DFT results

* HgZn (#123): LDA density 12.27 g/cm³, mean distance to the nearest neighbour 2.780 Å, lattice constant a 3.599 Å, lattice constant c 2.780 Å, mean distance from the Hg site to its 14 nearest neighbours 3.082 Å
* NaH (#225): WC (remark: without LO-TO splitting) highest zone-center phonon frequency 521 cm-1; vs measured: highest zone-centre phonon = 500.3 cm⁻¹ (powder, zone-centre TO phonon)
* Ti2V3Mo3 (#25): PET-OMat-S (machine-learned potential) formation energy -0.1 eV/atom
* FeBr2, sheet: PET-OMat-S (machine-learned potential) formation energy -0.6 eV/atom
* wurtzite AlSb, -1.5% biaxial strain parallel to (10-10): LDA volume 28 Å³/atom; vs measured: unstrained AlSb (F-43m): volume = 28.86 Å³/atom (diffraction)
* MgWO4 (#141): MACE-MPA-0 (machine-learned potential) volume 13 Å³/atom; vs measured: MgWO4 (P2/c): volume = 10.98 Å³/atom (diffraction)
* orthorhombic tridymite (SiO2) (#20): GGA-PBE volume 16 Å³/atom; vs measured: volume = 15.08 Å³/atom (diffraction)
* rutile SnO2: MACE-MPA-0 (machine-learned potential) (remark: without LO-TO splitting) highest zone-center phonon frequency 706 cm-1; vs measured: highest zone-centre phonon = 782 cm⁻¹ (rutile, single crystal, B2g, Raman active)
* 4H-Ag (#194), initial structure: P63/mmc: GGA-PBEsol transverse speed of sound in a polycrystal 1.808 km/s, elastic Debye temperature 237.6 K; vs measured: Ag (Fm-3m): transverse speed of sound = 1590 m/s (from measured elastic properties); Ag (phase not stated): Debye temperature = 220 K (100 to 300 K, calorimetric, chosen to fit specific heat at 100-300 K)
* Ca2TiMoO6 (#87), at the lattice parameters of Sr2TiMoO6: rSCAN (remark: doubtful) net magnetic moment 0.2 μB/atom
* Hf2Zr3Ti3Si8 (Pmm2), at 3 GPa: r²SCAN longest distance from Hf to its first shell of neighbours 3.279 Å, change in volume -2.461 %
* InBC (#187): MACE-MPA-0 (machine-learned potential) (remark: doubtful: it relaxed to a cell whose proportions differ from the given one's by over 8%; without LO-TO splitting) highest zone-center phonon frequency 778 cm-1